Computed values

r2SCAN0 gives BiZnCaF (space group P4/nmm, No. 129) a computed widest DOS gap near the Fermi level EF of 1.726 eV and a computed E_LUMO − E_HOMO of 1.726 eV.

GGA-PBE gives As_{S} in cadmium monosulfide (CdS) (space group I4̄m2, No. 119) ((001)-oriented, in-plane biaxial strain of -0.5%, 1 of 16 sites doped) a computed widest DOS gap near the Fermi level EF of 0.743 eV and a computed E_LUMO − E_HOMO of 0.000 eV. In the lab, undoped CdS (phase not stated) shows a band gap of 2.42 eV (direct, bulk).

RPBE gives neutral Rbᵢ in rubidium hydride (RbH) (space group I4/mmm, No. 139) (biaxial ε∥ = -2% on (001), 32 atoms/cell) a computed widest DOS gap near the Fermi level EF of 3.070 eV and a computed E_LUMO − E_HOMO of 0.000 eV. In experiments on undoped RbH (Fm-3m), the band gap is 4.91 eV (powder, optical transmission).

HSEsol gives Ti₂NiMnO₆ (space group R3, No. 146) (remark: doubtful) a computed widest DOS gap near the Fermi level EF of 2.527 eV.